crystal; symmetry; system; method; result; experiment
CaPb5; Cmmm; (010) surface plane; r²SCAN; specific surface energy 0.3 J m⁻²; -
ThRu4Sb2As10; C2/m; -; r²SCAN; formation enthalpy -0.5 eV per atom; -
Cu4Si3O8; R-3m; -; r2SCAN+U; formation enthalpy -1.9 eV per atom; -
SrMoO4; P21/c; -; r2SCAN+U; "κ_L along a at 300 K (BTE, r2SCAN+U) 0.97 W m-1 K-1; lattice contribution to the thermal conductivity along b at 300 K (Peierls–Boltzmann equation, r2SCAN with a Hubbard U correction) 1.03 W m-1 K-1; r²SCAN+U Boltzmann transport lattice thermal conductivity κ_lat along [001] at 300 K 1.05 W m-1 K-1; lattice thermal conductivity along the most conductive direction at 300 K (BTE, r2SCAN+U) 1.05 W m-1 K-1; phonon mean free path at 50% cumulative lattice thermal conductivity at 300 K (BTE, r2SCAN+U) 1.7 nm; average lattice thermal conductivity of the isotopically pure crystal at 300 K (BTE, r2SCAN+U) 1.01 W m-1 K-1"; "SrMoO4 (I41/a): thermal conductivity = 4.2 W/(m K) (in the basal plane, 300 K); SrMoO4 (tetragonal, I41/a): thermal conductivity = 4.2 W/(m K) (single crystal, along c, 300 K)"